Task: estimate the r2SCAN result for tetragonal Y₃Fe₄Ni₂Ge₆ (I4/mmm, tetragonal) (remark: the magnetic order is undecided).
Answer: largest atomic moment 2.78 μB, magnetisation 0.52 T, size of the spin polarisation at Fermi level 27 % and lead of parallel spins over the best other order 3 meV per magnetic atom

Q: What does r2SCAN+rVV10 give for hexagonal CoTiW₂S₆ (P6₃/mcm, hexagonal)?
A: The largest atomic moment is 2.10 μB, the magnetisation is 0.00 T, the size of the spin polarisation at Fermi level is 0.00 % and the lead of parallel spins over the best other order is -25 meV per magnetic atom.

Q: What does r2SCAN give for hexagonal CrIr₂Ag (P6₃/mmc, hexagonal)?
A: The largest atomic moment is 2.13 μB, the magnetisation is 0.00 T, the size of the spin polarisation at Fermi level is 0.00 % and the lead of parallel spins over the best other order is -132 meV per magnetic atom.

Task: estimate the r2SCAN+U result for trigonal Li₂Sr₁₂Mn₄Ru₃O₂₇ (P3, trigonal).
Answer: largest atomic moment 4.15 μB, magnetisation 0.00 T and lead of parallel spins over the best other order -39 meV per magnetic atom

Q: What does r2SCAN+rVV10 give for monoclinic ZrVTe₄ (P2/m, monoclinic)?
A: The largest atomic moment is 1.77 μB, the magnetisation is 0.10 T, the size of the spin polarisation at Fermi level is 45 % and the lead of parallel spins over the best other order is 22 meV per magnetic atom.

In experiments on LaCo5 (P6/mmm), the ordered moment is 1.6 μB (for Co, 293 K, time-of-flight neutron powder diffraction).
Task: estimate the r2SCAN result for CaCu5-type LaCo₅.
Answer: largest atomic moment 1.87 μB and size of the spin polarisation at Fermi level 60 %

Task: estimate the r2SCAN+U result for Nb2MoO6 (P2/c) (remark: the magnetic order is undecided).
Answer: largest atomic moment 1.80 μB, magnetisation 0.00 T and lead of parallel spins over the best other order -1 meV per magnetic atom

Q: What does r2SCAN+U give for Na7CuOs4Ta4O24 (R3)?
A: The largest atomic moment is 1.22 μB, the magnetisation is 0.00 T and the lead of parallel spins over the best other order is -135 meV per magnetic atom.

Q: What does r2SCAN give for tetragonal Co₂PdPtGe₂ (P4mm, tetragonal)?
A: The largest atomic moment is 1.20 μB, the magnetisation is 0.00 T, the size of the spin polarisation at Fermi level is 0.00 % and the lead of parallel spins over the best other order is -15 meV per magnetic atom.

Q: What does r2SCAN give for hexagonal TmCrGe (P6̄m2, hexagonal) (remark: 4f moments left out)?
A: The largest atomic moment is 3.46 μB, the magnetisation is 0.00 T, the size of the spin polarisation at Fermi level is 0.00 % and the lead of parallel spins over the best other order is -257 meV per magnetic atom.

Task: estimate the r2SCAN+rVV10 result for monoclinic Co₃TiS₅ (C2/m, monoclinic).
Answer: largest atomic moment 1.83 μB, magnetisation 0.00 T, size of the spin polarisation at Fermi level 0.00 % and lead of parallel spins over the best other order -40 meV per magnetic atom

Q: What does r2SCAN give for trigonal Ge₂RuO₆ (P3̄1m, trigonal) (remark: the magnetic order is undecided)?
A: The largest atomic moment is 1.12 μB and the magnetisation is 0.00 T.

Task: estimate the optB88-vdW result for monoclinic HfTiMnNiSi₂ (P2₁/m, monoclinic).
Answer: largest atomic moment 1.65 μB, magnetisation 0.00 T, size of the spin polarisation at Fermi level 0.00 % and lead of parallel spins over the best other order -26 meV per magnetic atom

Task: estimate the r2SCAN result for trigonal Co₃NiSn₂ (P3̄m1, trigonal).
Answer: largest atomic moment 1.87 μB, magnetisation 0.69 T, size of the spin polarisation at Fermi level 11 % and lead of parallel spins over the best other order 11 meV per magnetic atom

Q: What does r2SCAN give for monoclinic TaMoO (C2, monoclinic) (remark: the magnetic order is undecided)?
A: The largest atomic moment is 0.34 μB, the magnetisation is 0.01 T, the size of the spin polarisation at Fermi level is 6 % and the lead of parallel spins over the best other order is 0.0 meV per magnetic atom.

Q: What does r2SCAN+rVV10 give for triclinic Mn₂Au₃Sb₃ (P1, triclinic)?
A: The largest atomic moment is 4.20 μB, the magnetisation is 0.00 T, the size of the spin polarisation at Fermi level is 1 % and the lead of parallel spins over the best other order is -76 meV per magnetic atom.

Task: estimate the HSE06+D3 result for orthorhombic Mn₂GeSe₅ (C222₁, orthorhombic).
Answer: largest atomic moment 4.40 μB, magnetisation 0.00 T and lead of parallel spins over the best other order -53 meV per magnetic atom

Q: What does r2SCAN give for tetragonal Ti₂AuGa (I4̄m2, tetragonal) (remark: the magnetic order is undecided)?
A: The largest atomic moment is 0.96 μB, the magnetisation is 0.37 T, the size of the spin polarisation at Fermi level is 36 % and the lead of parallel spins over the best other order is 3 meV per magnetic atom.

Q: What does r2SCAN give for Mn3As4 (C2/m)?
A: The largest atomic moment is 3.34 μB, the magnetisation is 0.85 T, the size of the spin polarisation at Fermi level is 55 % and the lead of parallel spins over the best other order is 29 meV per magnetic atom.

Task: estimate the r2SCAN result for Mn5Al2Si3 (P4mm).
Answer: largest atomic moment 3.59 μB, magnetisation 0.32 T, size of the spin polarisation at Fermi level 36 % and lead of parallel spins over the best other order -37 meV per magnetic atom

Q: What does r2SCAN give for rhombohedral Cr₂Be₁₇ (R3̄m, rhombohedral)?
A: The largest atomic moment is 2.65 μB, the magnetisation is 0.36 T, the size of the spin polarisation at Fermi level is 24 % and the lead of parallel spins over the best other order is 145 meV per magnetic atom.

Q: What does r2SCAN give for triclinic Mn₂CoZn (P1, triclinic) (remark: the magnetic order is undecided)?
A: The largest atomic moment is 3.85 μB, the magnetisation is 0.51 T, the size of the spin polarisation at Fermi level is 2 % and the lead of parallel spins over the best other order is -38 meV per magnetic atom.

Q: What does r2SCAN+rVV10 give for cubic Y₈CoRhPd₆Sb₈ (F4̄3m, cubic)?
A: The largest atomic moment is 1.61 μB, the magnetisation is 0.03 T, the size of the spin polarisation at Fermi level is 64 % and the lead of parallel spins over the best other order is 4 meV per magnetic atom.

Q: What does r2SCAN give for tetragonal Y₄CoPd₁₁ (I4/mmm, tetragonal) (remark: the magnetic order is undecided)?
A: The largest atomic moment is 1.93 μB, the magnetisation is 0.09 T, the size of the spin polarisation at Fermi level is 11 % and the lead of parallel spins over the best other order is 2 meV per magnetic atom.